Simulation summary

GeHfO$_6$Si (space group P2)
functional: SevenNet-l3i5 (machine-learned potential)
lowest optical-branch frequency at the BZ center (negative for an imaginary mode): -80.81 1/cm

ordered W$_{0.5}$Mo$_{0.5}$Ge$_{0.5}$Si$_{1.5}$ (space group Cm), (001) biaxial strain, ε = +1%
functional: DFT (LDA)
calculated band gap: 0.00 eV

Co$_6$Sb$_5$Y$_3$ (space group Pmmn)
functional: DFT-PBE
a: 4.231 Å
unit-cell parameter b: 12.55 Å
unit cell dimension c: 9.820 Å

MgAl2N2F2 (space group F-43m)
functional: SevenNet-0 (machine-learned potential)
formation energy from the elements: -1.73 eV/atom

Be$_3$CdHgSe$_5$ (space group Imm2), under uniaxial strain of +2.4% in the [100] direction
functional: DFT-PBE
longest Hg bond length in the first coordination shell: 2.673 Å
avg. transverse strain ε$_T$: -0.603 %

magnesium germanium nitride (space group R3m), (0001) biaxial strain, ε = -0.75%
functional: PET-OMat-S (machine-learned potential)
lowest optical-branch frequency at the BZ center (negative for an imaginary mode): 141.3 1/cm

ordered Cd$_{0.5}$Zn$_{0.5}$Te (space group P3m1)
functional: DFT-PBE
volume: 32.9 Å3/atom

Au$_2$Ge$_2$Te$_5$ (space group P$\bar{3}$m1)
functional: DFT (LDA)
remark: doubtful
near-Fermi-level density of states (DOS, window half-width ≈ 0.2 eV): 0.406 states/eV per atom

InGaSSe, sheet, +1.5% biaxial strain in its plane
functional: SCAN
E(ε) − E(0): 3.617 meV per atom
average in-plane stress (tensile positive): 1.284 N/m

wurtzite gallium(III) phosphide (space group P6$_3$mc), (0001) biaxial strain, ε = +0.75%
functional: HSE06@PBE
calculated band gap: 2.00 eV
measured: GaP (wurtzite, P63mc): band gap = 2.13 eV (nanostructure, 4 K)

ordered Sn$_{0.25}$Ge$_{0.25}$Si$_{0.5}$O$_2$ (space group Pm), (010) biaxial strain, ε = -1%
functional: HSE06@PBE
calculated band gap: 3.99 eV

NaCl-type cesium chloride, under 4 GPa
functional: DFT-r2SCAN
a: 6.606 Å
ρ$_{calc}$: 3.879 g/cc
average nearest-neighbor distance ⟨d$_{NN}$⟩: 3.303 Å
minimum distance from Cl to its nearest neighbors: 3.303 Å
longest Cl bond length in the first coordination shell: 3.303 Å
volume change: -16.04 %
measured: CsCl (halite type, Fm-3m) at ambient pressure: density = 3.23 g/cm³ (high-temperature phase); CsCl (β (B1), Fm-3m) at ambient pressure: a = 7.1 Å (above 730 K)